According to LC-ωPBE, InAlPAs [R3m] has a computed minimum direct band gap of 6.946 eV.
According to PBEsol, W$_{2}$TiSi$_{2}$C$_{5}$ [R3m] (remark: without LO-TO splitting) has a highest optical phonon frequency at Γ of 766 cm^-1.
At the optB88-vdW level, Mn5Si [Cmmm] (remark: doubtful: it includes the strain energy of another functional's geometry) shows a ΔH$_{f}$ of -0.2 eV/atom.
At the DD-r2SCANH level, MgZnS2 [P-4m2] shows a computed minimum direct band gap of 4.511 eV.
At the MACE-MPA-0 (machine-learned potential) level, Ga$_{2}$In$_{2}$As$_{3}$Sb [Fmm2] shows a shear sound speed (polycrystalline) of 2.111 km s⁻¹ and a Debye temperature from elastic constants of 230.7 K.
According to PET-OMat-S (machine-learned potential), AlPO4 [P21] (-2.4% biaxial strain in the (001) plane) (remark: without LO-TO splitting) has a highest optical phonon frequency at Γ of 1229 cm^-1.
Experiment gives TiS3 (P21/m) a volume of 18.12 Å³/atom (293 K, diffraction). At the rVV10 level, TiS$_{3}$ [Cmcm] shows a mean atomic volume of 19 Å3/atom.
At the r2SCAN+SOC level, Ti$_{5}$Ga [Cmmm] shows a mean atomic volume of 17 Å3/atom.